DFT results

According to PBE, HfAg5 in F-43m (at 10 GPa) has a V/N of 17 Å³/atom.

At the PBEsol level, Mn₂CaSb₂ in P3̄m1 ((0001) plane strained biaxially by -2.4%) shows a V/N of 24 Å³/atom.

According to AM05, wurtzite gallium antimonide (remark: doubtful) has a Voigt–Reuss–Hill shear modulus of 29.14 GPa, a Young's modulus (Voigt–Reuss–Hill average) of 72.23 GPa, an elastic stiffness coefficient c11 of 91.59 GPa, an elastic stiffness coefficient c12 of 32.17 GPa, an elastic stiffness coefficient c13 of 16.38 GPa and an elastic stiffness coefficient c33 of 102.4 GPa. In experiments on GaSb (F-43m), the shear modulus is 34.2 GPa (isotropic average of measured elastic constants). In experiments on GaSb (sphalerite, F-43m), the Young's modulus is 76 GPa.

According to PET-MAD-S 1.6 (machine-learned potential), LaAgCs₂Cl₆ in Fm3̄m has a Voigt–Reuss–Hill shear modulus of 8.81 GPa, a Young's modulus (Voigt–Reuss–Hill average) of 23.56 GPa, an elastic stiffness coefficient c11 of 40.12 GPa, an elastic stiffness coefficient c12 of 16.13 GPa, an elastic stiffness coefficient c44 of 7.15 GPa and a Hill-averaged Poisson ratio of 0.337.